Calculated properties

crystal  space group  case  functional  remark  result  observed
Ta5Rh intermetallic  P4/mmm, no. 123  -  BLYP  -  density of states within about 0.4 eV of the Fermi level 0.844 states/eV per atom  -
ZrAuAl  P63/mmc  +1.5% uniaxial strain along [11-20]  HSE06  -  volume 18 Å³/atom  -
Li2Tl2STe3  C2  -1% biaxial strain in the (001) plane  PBEsol  -  energy relative to the unstrained cell 0.741 meV/atom; mean in-plane stress, positive in tension -0.388 GPa  -
ZnInAlS4 (zinc indium aluminum sulfide)  I-4, no. 82  +3% equibiaxial strain in (100)  OFR2  -  energy relative to the unstrained cell 6.808 meV/atom; mean in-plane stress, positive in tension 1.639 GPa  -
Y2GaAl intermetallic  P4/mmm, no. 123  -  r2SCAN  -  formation energy -0.6 eV/atom  -
MnAlO3  R-3  -  r²SCAN+rVV10  not the ground state  magnetic moment 0.8 μB/atom  -
BaHfAs2O8  C2/m, no. 12  -  PBEsol  -  shear modulus (Hill average) 32.18 GPa; Young's modulus (Hill average) 79.80 GPa; Poisson's ratio (Hill average) 0.240; longitudinal speed of sound in a polycrystal 4.252 km/s; transverse speed of sound in a polycrystal 2.487 km/s  -
TeS2  C2  -  r²SCAN+D3(BJ)  -  volume 27 Å³/atom  -
W3MoS3Se5  P3m1  -1% biaxial strain in the (0001) plane  r²SCAN+D3(BJ)  -  strain normal to the (0001) plane 0.399 %  -
TiTaAlC  P-3m1  -  r2SCAN  -  density 7.903 g/cm³; mean distance to the nearest neighbour 2.321 Å; lattice constant a 3.064 Å; lattice constant c 13.84 Å; shortest distance from Al to another atom 2.862 Å  -
TeP2O6F2  P-3, no. 147  -  HSE06+D3  without LO-TO splitting  highest zone-center phonon 1090 cm-1  -
HfSnS4 (hafnium tin sulfide)  C2/c, no. 15  -  LDA  doubtful: it includes the strain energy of another functional's geometry  formation energy -1.0 eV/atom  -
NbVN2 (niobium vanadium nitride)  Imm2, no. 44  -  PBEsol  without LO-TO splitting  highest zone-center phonon 662 cm-1  -
LaAl3 intermetallic  R-3m, no. 166  -  optB86b-vdW  -  formation energy -0.4 eV/atom  LaAl3 (P63/mmc): formation enthalpy = -176 kJ/mol, or -0.456 eV/atom (powder, direct calorimetry)
Ca2AlF8  C2/m  -  HSE06  -  lowest optical phonon at the zone centre (negative if imaginary) 93.46 cm⁻¹  -
W2RuPt intermetallic  P4/mmm, no. 123  -  LDA  -  lowest optical phonon at the zone centre (negative if imaginary) 122.7 cm⁻¹  -
SrCaSb (strontium calcium antimonide)  I4/mmm, no. 139  under an applied pressure of 4 GPa  r²SCAN+rVV10  -  volume 31 Å³/atom  -
B2Al2P3As  P3m1, no. 156  -  r2SCAN  -  density 3.047 g/cm³; mean distance to the nearest neighbour 2.101 Å; lattice constant a 3.559 Å; lattice constant c 12.09 Å; mean distance from the B site to its 4 nearest neighbours 2.115 Å  -
TaWS4 (tantalum tungsten sulfide)  P-6m2, no. 187  -  r²SCAN+D3(BJ)  without LO-TO splitting  highest zone-center phonon 425 cm-1  -
YTiPt intermetallic  P4/nmm, no. 129  -  HSE06  -  calculated band gap 0.0 eV  -
vacancy-ordered double perovskite Cs2HfCl6  -  -  HSE06  -  volume 34 Å³/atom  -
Y2RuSi  P4/mmm  -  PBEsol  -  elastic constant C13 77.01 GPa; elastic constant C33 123.2 GPa; elastic constant C44 49.52 GPa; Drude plasma energy (mean over directions) 4.830 eV; Drude plasma energy (in the basal plane) 4.417 eV; Drude plasma energy (along c) 5.564 eV  -
Mg3Pb4S7  R-3m  -  r2SCAN  -  formation energy -1.0 eV/atom  -
CdZnTe2 (cadmium zinc telluride)  I-42d, no. 122  -  r2SCAN  -  mean electronic relative permittivity 7.733; long-wavelength refractive index (mean over directions) 2.781  -
In2S (indium sulfide)  Cmcm, no. 63  -3% equibiaxial strain in (001)  r2SCAN  without LO-TO splitting  highest zone-center phonon 200 cm-1  -
khatyrkite (Al2Cu)  -  -  r2SCAN  -  volume 14 Å³/atom  volume = 14.96 Å³/atom (diffraction)
Cu4ZrS4 (copper zirconium sulfide)  I-42m, no. 121  +0.8% equibiaxial strain in (110)  r²SCAN+D3(BJ)  -  volume 18 Å³/atom  -
Cd4BeTe5 (cadmium beryllium telluride)  R3m, no. 160  uniaxial strain ∥ [0001]: +1%  AM05  -  calculated band gap 0.8 eV  -
TiMo3Si2C6  P3m1, no. 156  -  HISS+SOC  -  volume 12 Å³/atom  -
In2GaAuO6 (indium gallium gold oxide)  P-1, no. 2  -  HSE06  -  elastic Debye temperature 422.9 K  -
Ca2AuSb  Fm-3m  -  HSE06  -  calculated band gap 0.4 eV  -
Cu3Ti intermetallic  Fm-3m, no. 225  -  r2SCAN  -  formation energy -0.1 eV/atom  -